DFT results

At the DFT-r2SCAN level, BaAg$_2$TiF$_8$ (P2/m, monoclinic) (remark: doubtful: two programs disagree under PBEsol) shows a c of 5.509 Å.
At the DFT-r2SCAN level, Ni$_\text{Mn}$ in Rb$_2$MnF$_5$ (P4/mmm, tetragonal) (1 out of 4) shows a c of 4.031 Å and an average distance from the dopant site to its 6 nearest neighbors of 1.977 Å.
At the DFT-PBEsol level, Li4BaSb2 (C2/m) (remark: doubtful) shows a c of 9.081 Å.
According to DFT-PBEsol, Tl$_\text{Ga}$ in InGaAs$_2$ (R-3m, rhombohedral) (1 out of 7) (remark: doubtful) has a c of 18.89 Å.
At the r2SCAN+D3(BJ) level, CeH₂P₂O₆ (P3̄m1) (remark: doubtful) shows a c of 5.260 Å and a mean interlayer distance of 5.260 Å. Experiment gives it a = 5.686, c = 5.61 Å (293 K, diffraction).
At the DFT-r2SCAN level, Ag$_\text{Ge}$ in chalcopyrite MgGeP$_2$ (dopant: Ag, 25%) shows a c of 10.97 Å, an average distance from the dopant site to its 4 nearest neighbors of 2.435 Å and a volume change per atom of 0.615 %.
At the r2SCAN+rVV10 level, Mo$_\text{Se}$ in trigonal Se (dopant: Mo, 3.7%) shows a c of 5.061 Å, an average distance from the dopant site to its 2 nearest neighbors of 2.444 Å and a volume change per atom of -3.542 %.
According to DFT-r2SCAN, Ag$_\text{Mg}$ in SrMg$_2$AuGa (I4mm, tetragonal) (1 out of 10) has a c of 11.98 Å, an average distance from the dopant site to its 8 nearest neighbors of 2.949 Å and a volume change per atom of -1.050 %.